First-principles data

Crystal	Space group	Theory	Remark	Result	observed
ZrSiC2	P63mc	PBEsol on HSE06 bands with spin–orbit coupling	-	mobility of holes parallel to the basal plane at room temperature 149.8 cm²/(V s); hole drift mobility μp (∥ c, T = 300 K) 231.8 cm²/(V s); μp (∥ strained plane, avg., 300 K) 149.8 cm²/(V s); mobility of holes along the normal to the strained plane at room temperature 231.8 cm²/(V s)	-
YSc₂InN₄	No. 123	PBEsol on HSE06 bands with spin–orbit coupling	doubtful	mobility of holes parallel to the basal plane at room temperature 140.7 cm²/(V s); hole drift mobility μp (∥ c, T = 300 K) 93.00 cm²/(V s); μp (∥ strained plane, avg., 300 K) 140.7 cm²/(V s); mobility of holes along the normal to the strained plane at room temperature 93.00 cm²/(V s)	-
InAlPAs	No. 156	PBEsol on HSE06 bands with spin–orbit coupling	-	mobility of holes parallel to the basal plane at room temperature 230.4 cm²/(V s); hole drift mobility μp (∥ c, T = 300 K) 105.0 cm²/(V s); hole mobility parallel to the applied stress at room temperature 230.4 cm²/(V s); average μh normal to the stress axis at room temperature 167.7 cm²/(V s)	-
hexagonal GaS	-	PBEsol on HSE06 bands with spin–orbit coupling	-	mobility of holes parallel to the basal plane at room temperature 21.42 cm²/(V s); hole drift mobility μp (∥ c, T = 300 K) 160.4 cm²/(V s); hole mobility parallel to the applied stress at room temperature 160.4 cm²/(V s); average μh normal to the stress axis at room temperature 21.42 cm²/(V s)	hole mobility = 80 cm²/(V s), hole mobility = 80 cm²/(V s) (295 K)